Cd3N (P-6m2) by DFT-HSE06 => calculated band gap 0.00 eV
GdO2 (Fm-3m, No. 225) by HISS => calculated band gap 0.00 eV
SiO2 (P6322) by DD-PBE0 => calculated band gap 10.26 eV; vs measured: SiO2 (phase not stated): band gap = 9.0 eV (300 K)
GaIn7Se5S3 (P3m1, No. 156), under 3 GPa pressure by HLE17 => calculated band gap 0.90 eV
YSbO4 (I41/amd) by DFT-HSE06 => calculated band gap 4.27 eV
Sn2AuSb3 (Cc, No. 9) by r2SCAN+D3(BJ) => calculated band gap 0.00 eV
Rh2MnMg (Fm-3m, No. 225) by DFT-HSE06 (remark: not the ground state) => calculated band gap 0.00 eV
ScGe2 (Cmcm), +3.38% shear strain between [100] and [001] by DFT-HSE06 => calculated band gap 0.00 eV; vs measured: unstrained ScGe2 (Cmcm): band gap = 0 eV (a metal, no gap)
PtNi2Ti (P4/mmm, No. 123), (001) in-plane biaxial strain of +3%, no out-of-plane cell relaxation by optB88-vdW => calculated band gap 0.00 eV
Fe7Mn (Fm-3m, No. 225) by DFT-r2SCAN => calculated band gap 0.00 eV
Xe (Im-3m, No. 229) by MN15 => calculated band gap 7.84 eV; vs measured: Xe (solid): band gap = 9.28 eV (ionization to conduction band bottom)
Cu2MoB4 (Immm, No. 71) by DFT-PBEsol => calculated band gap 0.00 eV
W2B (I4/mcm, No. 140), under 9 GPa pressure by DFT-HSE06 => calculated band gap 0.00 eV; vs measured: W2B (I4/mcm) at ambient pressure: band gap = 0 eV (a metal, no gap)
HgNa4P2 (R-3m, No. 166), under uniaxial strain of +0.75% in the [0001] direction by HSE06@PBE => calculated band gap 1.59 eV
Ti3B2O (Immm, No. 71) by DFT-r2SCAN => calculated band gap 0.00 eV
Ni2CoFe4 (Fmm2, No. 42), biaxially strained by +2% in the (001) plane by DFT-HSE06 => calculated band gap 0.00 eV